formula & symmetry & case & method & result & measured \\
\hline
In3Sr5 & I4/mcm & - & r²SCAN+rVV10 & atomic volume 39.0 A^3/atom & volume 39.25 Å³/atom (diffraction) \\
KNaI2O6 & Pc & start: r²SCAN & G₀W₀@r²SCAN & G0W0-corrected r2SCAN minimum direct band gap 5.39 eV; r2SCAN-based G0W0 direct–fundamental gap difference 0.00 eV & - \\
La2Ge2Br & I41/amd & - & r²SCAN & total magnetic moment per atom 0.00 μB/atom & - \\
BaTeF6 & Pm & - & a learned potential, harmonic, on a structure that the potential relaxed and DFT didn't & minimum optical mode frequency at Γ from a machine-learning force field (MLFF, imaginary modes negative) 53 cm⁻¹; maximum phonon frequency at Γ from a machine-learned interatomic potential (no NAC) 618 cm⁻¹; MLIP-predicted frequency of the softest cell-doubling mode (negative for an unstable mode) 13 cm⁻¹; MLIP minimum phonon frequency ω_min (negative if imaginary, otherwise 0) 0 cm⁻¹; maximum phonon frequency (machine-learning potential) 660 cm⁻¹; mean phonon frequency ⟨ω⟩ (MLIP) 251 cm⁻¹ & - \\